## (010)-oriented titanium dioxide-II surface, 11.2 Å thick
HSE06 results
theoretical smallest direct gap: 4.140 eV
expt.: bulk TiO2 (anatase, I41/amd): smallest direct gap = 3.98 eV (experiment quoted from earlier work)

## (110)-oriented zincblende indium phosphide surface, 10.4 Å thick
PBE0@PBE results
theoretical smallest direct gap: 2.429 eV
expt.: bulk InP (F-43m): band gap = 1.34 eV (298 K)